Computed values

Ge3N8SiSn2 in No. 8, indium replacing germanium (InGe) (6-fold site), site fraction 1/6 | DFT-PBEsol | lattice parameter a: 10.42 Å | b-axis lattice constant: 5.993 Å | unit-cell parameter c: 6.052 Å | average nearest-neighbor distance at the 6-coordinate dopant site: 2.171 Å | volume change per atom: 2.801 %
RuCoSi2, (100) film, about 9 Å thick | DFT-PBE | lattice parameter a: 4.610 Å | b-axis lattice constant: 4.612 Å | mean nearest-neighbour distance: 2.317 Å | distance between the outermost atomic planes: 8.009 Å
HgTe in No. 216 | DFT-r2SCAN | lattice parameter a: 6.575 Å [experiment: a = 6.43 Å (300 K)]
GdFeO3-type O3TiY | DFT-PBE | lattice parameter a: 5.701 Å | b-axis lattice constant: 7.682 Å | unit-cell parameter c: 5.332 Å | D_calc: 5.256 g/cm^3 | mean nearest-neighbour distance: 2.084 Å | closest atom–atom distance: 2.044 Å [experiment: a = 5.692, b = 7.623, c = 5.343 Å (290 K, X-ray diffraction, on the paper's own axes)]
ClIn2N in No. 31 | PBE+D3(BJ) | lattice parameter a: 3.621 Å | b-axis lattice constant: 4.958 Å | unit-cell parameter c: 10.70 Å | D_calc: 4.827 g/cm^3 | mean nearest-neighbour distance: 2.215 Å | average interlayer spacing: 4.958 Å
As6Ga5In in No. 156, germanium replacing gallium (GeGa) (site 2 of 5), site fraction 1/20 | DFT-r2SCAN | lattice parameter a: 4.063 Å | unit-cell parameter c: 20.04 Å | average nearest-neighbor distance at the 4-coordinate dopant site: 2.510 Å | volume change per atom: 0.810 %
GeHg2Li4Mg in No. 160, aluminum replacing mercury (AlHg) (8-fold site), site fraction 1/8 | DFT-PBEsol | lattice parameter a: 4.570 Å | unit-cell parameter c: 22.69 Å | average nearest-neighbor distance at the 8-coordinate dopant site: 2.797 Å | volume change per atom: -0.276 %
MoO6W in No. 99 | DFT-PBEsol | lattice parameter a: 5.298 Å | unit-cell parameter c: 3.972 Å